- monoclinic Ag2Mo3O9(SeO3) in P21/c, monoclinic: r2SCAN meta-GGA formation energy -1.56 eV/atom
- orthorhombic NbMn2B4 in Immm, orthorhombic: r2SCAN meta-GGA formation energy -0.60 eV/atom
- h-zirconium ruthenium phosphide: r2SCAN meta-GGA formation energy -1.20 eV/atom
- cubic Zr4GeP3 in Pm-3m, cubic: r2SCAN meta-GGA formation energy -1.35 eV/atom
- rhombohedral RuB2 (ruthenium diboride) in R-3m, rhombohedral: r2SCAN meta-GGA formation energy -0.22 eV/atom
- orthorhombic NiMnO2 in Pmmn, orthorhombic: r²SCAN+U formation energy -1.60 eV/atom
- orthorhombic Na2ZnPb in Cmcm, orthorhombic: r²SCAN+rVV10 formation energy -0.15 eV/atom
- trigonal CsNb3S6 in P-31m, trigonal: r2SCAN meta-GGA formation energy -1.32 eV/atom
- hexagonal InTe (indium monotelluride) in P63/mmc, hexagonal: HSE06 hybrid DFT formation energy -0.46 eV/atom; vs lab value: InTe (I4/mcm): formation enthalpy -71.2 kJ/mol (298.15 K, direct synthesis in a calorimetric bomb)
- ε-titanium monoxide: r²SCAN+rVV10 formation energy -2.87 eV/atom; vs lab value: TiO (phase not stated): formation enthalpy -542.7 kJ/mol (298.15 K)
- NiWO4 in P2/c: r²SCAN+rVV10 formation energy -2.03 eV/atom; vs lab value: formation enthalpy -1130 kJ/mol (298 K, Kubaschewski's thermochemical tables)
- orthorhombic AgTaS3 in Cmcm, orthorhombic: r2SCAN meta-GGA formation energy -0.80 eV/atom
- monoclinic HfNF in P21/c, monoclinic: HSE06 hybrid DFT formation energy -2.70 eV/atom
- hexagonal SrRhP in P63/mmc, hexagonal: r2SCAN meta-GGA formation energy -1.03 eV/atom
- cubic Nb6PdHg in Pm-3, cubic: DFT-LDA formation energy -0.06 eV/atom
- monoclinic W2TcAsSe5 in Cm, monoclinic: optB86b-vdW formation energy -0.45 eV/atom